DFT results

## hexagonal Sc2Al [P63/mmc, no. 194]
DFT-PBEsol results
spin moment of scandium: 0.00 μB

## C14 ScFe2 [P63/mmc]
B3LYP results
spin moment of scandium: 0.77 μB
spin moment of iron: 2.81 μB

## α-scandium
BLYP results
spin moment of scandium: 0.00 μB

## D019 Sc3In
MS2 results
spin moment of scandium: 0.38 μB
experiment: ordered moment 0.066 μB (for Sc, magnetisation)